rutile GeO2 [P42/mnm], at 6 GPa by PBEsol on HSE06 bands + SOC -> directionally averaged electron mobility at 300 K 392.7 cm²/(V s), μe,ab (300 K) 342.6 cm²/(V s), c-axis electron mobility at 300 K 492.8 cm²/(V s)
rock-salt barium telluride, -1% (001) biaxial strain by PBEsol on HSE06 bands + SOC -> directionally averaged electron mobility at 300 K 60.21 cm²/(V s), mean electron mobility in the plane of strain at 300 K 61.09 cm²/(V s), out-of-plane electron mobility at 300 K under in-plane strain 58.45 cm²/(V s), directionally averaged hole mobility at 300 K 43.80 cm²/(V s), average hole mobility in the strained plane at 300 K 49.17 cm²/(V s), out-of-plane hole mobility at 300 K (normal to the strain plane) 33.05 cm²/(V s)
GaBPSb [P3m1] by PBEsol on HSE06 bands + SOC -> directionally averaged electron mobility at 300 K 169.3 cm²/(V s), μe,ab (300 K) 177.1 cm²/(V s), c-axis electron mobility at 300 K 153.7 cm²/(V s), directionally averaged hole mobility at 300 K 1829 cm²/(V s), in-plane (ab) hole mobility at 300 K 2381 cm²/(V s), hole mobility parallel to c at T = 300 K 727.1 cm²/(V s)
cubic disodium sulfide, at a pressure of 6 GPa by PBEsol on HSE06 bands + SOC -> directionally averaged electron mobility at 300 K 133.7 cm²/(V s)
GaHSiSr [P3m1] by PBEsol on HSE06 bands + SOC -> directionally averaged electron mobility at 300 K 252.2 cm²/(V s), μe,ab (300 K) 326.3 cm²/(V s), c-axis electron mobility at 300 K 103.9 cm²/(V s), mean electron mobility in the plane of strain at 300 K 326.3 cm²/(V s), out-of-plane electron mobility at 300 K under in-plane strain 103.9 cm²/(V s), directionally averaged hole mobility at 300 K 251.5 cm²/(V s)
GaN (gallium(III) nitride), -2.25% (0001) biaxial strain by PBEsol on HSE06 bands + SOC -> directionally averaged electron mobility at 300 K 1544 cm²/(V s), mean electron mobility in the plane of strain at 300 K 1513 cm²/(V s), out-of-plane electron mobility at 300 K under in-plane strain 1606 cm²/(V s), directionally averaged hole mobility at 300 K 74.63 cm²/(V s), average hole mobility in the strained plane at 300 K 87.00 cm²/(V s), out-of-plane hole mobility at 300 K (normal to the strain plane) 49.90 cm²/(V s); vs lab value: unstrained GaN (P63mc): hole mobility 10 cm²/(V s); unstrained GaN (hexagonal, P63mc): electron mobility 0.12 m²/(V s) (300 K)
stishovite (silicon dioxide) [P4₂/mnm], uniaxially strained by +2% along [100] by PBEsol on HSE06 bands + SOC -> directionally averaged electron mobility at 300 K 359.2 cm²/(V s), longitudinal electron mobility (parallel to stress, 300 K) 345.3 cm²/(V s), average μe perpendicular to the stress direction at T = 300 K 366.2 cm²/(V s); vs lab value: unstrained SiO2 (amorphous): electron mobility 20 cm²/(V s) (300 K, lattice mobility)
AlGaP₂ [P3m1] by PBEsol on HSE06 bands + SOC -> directionally averaged electron mobility at 300 K 405.1 cm²/(V s), μe,ab (300 K) 395.7 cm²/(V s), c-axis electron mobility at 300 K 423.9 cm²/(V s), directionally averaged hole mobility at 300 K 166.3 cm²/(V s), in-plane (ab) hole mobility at 300 K 191.2 cm²/(V s), hole mobility parallel to c at T = 300 K 116.5 cm²/(V s)
zinc-blende InP [F-43m] by PBEsol on HSE06 bands + SOC -> directionally averaged electron mobility at 300 K 3700 cm²/(V s), mean electron mobility in the plane of strain at 300 K 3700 cm²/(V s), out-of-plane electron mobility at 300 K under in-plane strain 3700 cm²/(V s), directionally averaged hole mobility at 300 K 167.0 cm²/(V s), average hole mobility in the strained plane at 300 K 167.0 cm²/(V s), out-of-plane hole mobility at 300 K (normal to the strain plane) 167.0 cm²/(V s); vs lab value: electron mobility 4600 cm²/(V s) (sphalerite, 298 K), hole mobility 0.015 m²/(V s) (zincblende, 298 K)
BeS₂Zn [P4̄m2], uniaxially strained by +0.5% along [100] by PBEsol on HSE06 bands + SOC -> directionally averaged electron mobility at 300 K 140.3 cm²/(V s), longitudinal electron mobility (parallel to stress, 300 K) 113.6 cm²/(V s), average μe perpendicular to the stress direction at T = 300 K 153.7 cm²/(V s), directionally averaged hole mobility at 300 K 90.89 cm²/(V s), μp (∥ stress, 300 K) 46.46 cm²/(V s), μp (⊥ stress, avg., 300 K) 113.1 cm²/(V s)
AsB₂Sb [P4̄m2], +1% (100) biaxial strain by PBEsol on HSE06 bands + SOC (remark: doubtful) -> directionally averaged electron mobility at 300 K 616.0 cm²/(V s), mean electron mobility in the plane of strain at 300 K 685.2 cm²/(V s), out-of-plane electron mobility at 300 K under in-plane strain 477.5 cm²/(V s), directionally averaged hole mobility at 300 K 3235 cm²/(V s), average hole mobility in the strained plane at 300 K 2141 cm²/(V s), out-of-plane hole mobility at 300 K (normal to the strain plane) 5424 cm²/(V s)
BN (boron nitride) [F4̄3m], at a pressure of 4 GPa by PBEsol on HSE06 bands + SOC -> directionally averaged electron mobility at 300 K 1234 cm²/(V s), directionally averaged hole mobility at 300 K 370.2 cm²/(V s); vs lab value: BN (cubic, F-43m) at ambient pressure: electron mobility 200 cm²/(V s) (300 K), hole mobility 500 cm²/(V s) (300 K)
ZnSe (zinc(II) selenide) by PBEsol on HSE06 bands + SOC -> directionally averaged electron mobility at 300 K 800.8 cm²/(V s), directionally averaged hole mobility at 300 K 77.47 cm²/(V s); vs lab value: electron mobility 540 cm²/(V s) (sphalerite, 298 K), hole mobility 50 cm²/(V s) (295 K, drift mobility, time of flight)
zinc-blende BP [F-43m], +0.75% uniaxial strain along [111] by PBEsol on HSE06 bands + SOC -> directionally averaged electron mobility at 300 K 1322 cm²/(V s), longitudinal electron mobility (parallel to stress, 300 K) 1417 cm²/(V s), average μe perpendicular to the stress direction at T = 300 K 1274 cm²/(V s), directionally averaged hole mobility at 300 K 1348 cm²/(V s), μp (∥ stress, 300 K) 669.5 cm²/(V s), μp (⊥ stress, avg., 300 K) 1687 cm²/(V s); vs lab value: unstrained BP (F-43m): electron mobility 40 cm²/(V s) (300 K); unstrained BP (sphalerite, F-43m): hole mobility 70 cm²/(V s) (300 K, low-temperature form)
ZnGeN₂ (zinc germanium nitride) [R3̄m] by PBEsol on HSE06 bands + SOC (remark: doubtful) -> directionally averaged electron mobility at 300 K 219.2 cm²/(V s), μe,ab (300 K) 234.4 cm²/(V s), c-axis electron mobility at 300 K 188.7 cm²/(V s), directionally averaged hole mobility at 300 K 64.83 cm²/(V s), in-plane (ab) hole mobility at 300 K 51.73 cm²/(V s), hole mobility parallel to c at T = 300 K 91.03 cm²/(V s); vs lab value: ZnGeN2 (alloy, P63mc): electron mobility 17 cm²/(V s) (film, 295 K, Hall mobility, Hall effect); ZnGeN2 (phase not stated): electron mobility 17 cm²/(V s) (highest obtained, unintentionally n-type, defective film on sapphire)
AlAs (aluminum arsenide) by PBEsol on HSE06 bands + SOC -> directionally averaged electron mobility at 300 K 461.8 cm²/(V s), longitudinal electron mobility (parallel to stress, 300 K) 461.8 cm²/(V s), average μe perpendicular to the stress direction at T = 300 K 461.8 cm²/(V s), directionally averaged hole mobility at 300 K 188.1 cm²/(V s), μp (∥ stress, 300 K) 188.1 cm²/(V s), μp (⊥ stress, avg., 300 K) 188.1 cm²/(V s); vs lab value: electron mobility 180 cm²/(V s) (cubic, 300 K), hole mobility 100 cm²/(V s) (zincblende)